First-principles data

crystal & space group & case & theory & remark & result & experimental value \\
\hline
tetragonal zinc silicate & I-42d & at 3 GPa & r2SCAN & - & volume 11 Å³/atom & Zn2SiO4 (R-3) at ambient pressure: volume 12.52 Å³/atom (diffraction) \\
tetragonal CsPb$_{2}$F$_{5}$ & I4/mmm & - & PET-MAD-S 1.6+D3(BJ) (machine-learned potential) & - & elastic constant C11 93.29 GPa; elastic constant C12 43.97 GPa; elastic constant C13 6.51 GPa; elastic constant C33 28.60 GPa; elastic constant C44 -0.97 GPa & - \\
GaAl3N2As2 & Cmm2 & - & rSCAN & - & density of states within about 0.4 eV of the Fermi level 0.139 states/eV per atom & - \\
PbSiS4 & I-4 & - & LDA & doubtful: it relaxed to a cell whose proportions differ from the given one's by over 8% & volume 24 Å³/atom & - \\
orthorhombic FrCs$_{3}$Cl$_{4}$ & Cmmm & - & HSEsol & - & elastic Debye temperature 126.9 K & - \\
orthorhombic LaSi$_{2}$Ge$_{3}$ & Imm2 & - & PBEsol & - & bulk modulus 82 GPa & - \\
trigonal ZrTiNbN$_{3}$ & P312 & - & optB86b-vdW & - & density of states within about 0.4 eV of the Fermi level 0.537 states/eV per atom & - \\
SrLiNaBr4 & Cm & - & PET-OMAD-S (machine-learned potential) & - & volume 31 Å³/atom & - \\
tetragonal Ga$_{2}$GeSe & I-42d & at 4 GPa & r2SCAN & - & volume 22 Å³/atom & - \\
rhombohedral CaZnAl$_{2}$ & R-3m & - & LDA & - & computed band gap 0.0 eV & - \\
MoAl2Cu & Pmmm & - & PBEsol & - & bulk modulus 155 GPa & - \\
orthorhombic Ba$_{2}$PdO$_{4}$ & Cmmm & - & CAM-B3LYP & - & computed band gap 4.8 eV & - \\
trigonal MgZn$_{5}$O$_{6}$ & P31m & - & r2SCAN & without LO-TO splitting & highest zone-center phonon frequency 546 cm-1 & - \\
hexagonal Nb$_{3}$N & P-6m2 & - & RPA@r²SCAN & - & formation energy -0.4 eV/atom & - \\
CaAuSi & Pmma & - & PET-OMAD-S (machine-learned potential) & - & bulk modulus 69 GPa & - \\
tetragonal Zn$_{3}$Al$_{2}$ & I4/mmm & - & HSE06 & doubtful: it includes the strain energy of another functional's geometry & formation energy 0.1 eV/atom & - \\
rhombohedral antimony & R-3m & +3.38% shear strain between [1-100] and [0001] & r2SCAN & - & lowest optical phonon at the zone centre (negative if imaginary) 109.5 cm⁻¹ & - \\
monoclinic CdZn$_{3}$S$_{2}$Se$_{2}$ & Pm & - & PET-MAD-S 1.6 (machine-learned potential) & - & lowest optical phonon at the zone centre (negative if imaginary) 50.08 cm⁻¹ & - \\
cubic Ti$_{2}$Ru$_{6}$B & Fm-3m & - & HSE12 & - & computed band gap 0.0 eV & - \\
orthorhombic gallium(II) sulfide & Pnnm & - & r2SCAN & - & lowest optical phonon at the zone centre (negative if imaginary) 67.61 cm⁻¹; mean electronic relative permittivity 6.339; long-wavelength refractive index (mean over directions) 2.518 & GaS (P63/mmc): refractive index 2.715 (at 633 nm); GaS (beta, hexagonal layered, P63/mmc): electronic permittivity 6.54 (single crystal, in the basal plane, 300 K, refractive index dispersion from transmission and reflection) \\
trigonal VTa$_{3}$Nb$_{2}$C$_{3}$ & P3m1 & - & PBEsol & - & formation energy -0.6 eV/atom & - \\
monoclinic SrGa$_{4}$O$_{7}$ & C2/c & -0.8% uniaxial strain along [001] & MACE-MPA-0+D3(BJ) (machine-learned potential) & - & volume 14 Å³/atom & unstrained SrGa4O7 (C2/c): volume 14.11 Å³/atom (diffraction) \\
trigonal Ga$_{3}$NAs$_{2}$ & P3m1 & +2.4% biaxial strain in the (10-10) plane, other dimensions held & rev-vdW-DF2 & - & density of states within about 0.2 eV of the Fermi level 0.103 states/eV per atom & - \\
MoPt2-type VNi$_{2}$ & - & +1.6% biaxial strain in the (010) plane & OFR2 & - & density of states within about 0.2 eV of the Fermi level 0.875 states/eV per atom; mean Fermi velocity 3.281 10⁵ m/s & - \\
trigonal LaYCu$_{2}$S$_{4}$ & P-3m1 & +0.75% biaxial strain in the (11-20) plane & r2SCAN & - & mean electronic relative permittivity 5.093; long-wavelength refractive index (mean over directions) 2.257 & - \\
trigonal YSc$_{3}$In$_{2}$N$_{6}$ & P3m1 & +4.5% biaxial strain in the (10-10) plane & r2SCAN & - & lowest optical phonon at the zone centre (negative if imaginary) 51.67 cm⁻¹ & - \\
trigonal Hf$_{2}$ZrSe$_{4}$Te$_{2}$ & P3m1 & at 1 GPa & HSE06 & - & computed band gap 0.0 eV & - \\
trigonal TlScCdF$_{6}$ & P312 & - & r²SCAN+SOC & - & hole mass (harmonic mean over directions) 1.769 m_e & - \\
tetragonal PtZn$_{3}$ & P4/mmm & - & PET-OMat-S (machine-learned potential) & without LO-TO splitting & highest zone-center phonon frequency 174 cm-1 & - \\
hexagonal Cd$_{4}$SO$_{3}$ & P6$_{3}$mc & - & B3LYP & - & computed band gap 1.6 eV & - \\
orthorhombic ZrCu$_{2}$Ge$_{2}$ & Fmmm & - & PBEsol & doubtful: it relaxed to a cell whose proportions differ from the given one's by over 8% & density of states within about 0.4 eV of the Fermi level 0.318 states/eV per atom; highest zone-centre vibration of the computed cell 316.1 cm⁻¹ & - \\
trigonal Rb$_{2}$LiAlF$_{6}$ & P-3m1 & -1% biaxial strain in the (11-20) plane & PBEsol & - & energy relative to the unstrained cell 0.616 meV/atom; mean in-plane stress, positive in tension -0.685 GPa & - \\